First-principles data

[GW (G0W0@PBE)] hexagonal diamond (carbon): calculated direct band gap = 6.640 eV; vs expt.: C (diamond, Fd-3m): smallest direct gap 7.3 eV (298 K)
[r²SCAN] SnNiTe2 (R-3m) (remark: doubtful: it includes the strain energy of another functional's geometry): formation energy = -0.07 eV per atom
[r2SCAN+D3(BJ)] W3NbS2Se6 (P3m1), +3.6% (0001) biaxial strain, out-of-plane dimension fixed: calculated band-gap energy = 0.00 eV
[GGA-PBE] Cu2Zn (I4/mmm) (remark: without LO-TO splitting): highest phonon wavenumber at q = 0 (without LO–TO splitting) = 186 cm⁻¹
[PET-OMAD-S (machine-learned potential)] Al2InScAs4 (P3m1), biaxial ε∥ = -0.75%, (0001) plane: strain energy = 0.924 meV/atom, average in-plane stress (tensile positive) = -0.787 GPa
[HSE] InBiBr6, sheet, +4.8% in-plane biaxial strain: calculated band-gap energy = 4.01 eV
[rev-vdW-DF2] Ge2ScSbTe5 (Cm) (remark: doubtful: the gap is so narrow that the bands may be inverted): hole effective mass (harmonic mean over directions) = 0.187 m0
[r²SCAN] Si2GeO6 (C222), biaxial ε∥ = +2%, (010) plane: longest Si bond length in the first coordination shell = 1.619 angstrom, strain perpendicular to the (010) plane = -2.475 %
[LDA] ordered CuGa0.5Al0.5O2 (P-3m1): electron band mass = 0.55 m0
[rSCAN] cubic barium metatitanate (Pm-3m), biaxial ε∥ = -2.4%, (001) plane: calculated direct band gap = 2.419 eV; vs expt.: unstrained BaTiO3 (Pm-3m): band gap 3.41 eV (thermal gap from high-temperature equilibrium conductivity (above 600 C), conductivity minimum vs PO2)
[GGA-PBEsol] InSbS3, sheet: ⟨dNN⟩ = 2.627 angstrom, thickness excluding van der Waals radii = 6.144 angstrom, lattice parameter along the a axis = 3.841 angstrom, S-site bond distance averaged over the first neighbor shell = 2.705 angstrom
[GGA-PBE] Fe3ZnC (Pm-3m), +1.6% biaxial strain in the (001) plane, other dimensions held: electronic density of states near the Fermi level (within about 0.2 eV) = 0.812 states/eV per atom, spin polarization near EF = -63.74 %, largest on-site spin moment = 1.531 Bohr magnetons, strain energy = 8.317 meV/atom, average in-plane stress (tensile positive) = 7.617 GPa
[PET-MAD-S 1.6 (machine-learned potential)] MgSr2Ge2O7 melilite, +0.5% [001] uniaxial strain: strain energy = 0.124 meV/atom, uniaxial normal stress (compression negative) = 0.550 GPa
[GGA-PBEsol] Ga3CdZn2Sc3O12 (Cm), -1% [010] uniaxial strain: volume per atom = 11.5 A^3/atom
[GGA-PBEsol] Li4In2GaBi (R-3m): volume per atom = 19.0 A^3/atom
[GGA-PBE] TiNiSi (F-43m), -2.4% biaxial strain in the (110) plane: volume per atom = 14.0 A^3/atom; vs expt.: unstrained TiNiSi (Pnma): volume 13.19 Å³/atom (diffraction)